Simulation summary

When AlSb (F-43m) at ambient pressure is measured, the volume is 28.86 Å³/atom (diffraction). According to DFT-LDA, AlSb (pressurized to 1.5 GPa) has a volume per atom of 28 A^3/atom.

At the rSCAN level, Cu2InAlO4 (space group #164) shows a volume per atom of 12 A^3/atom.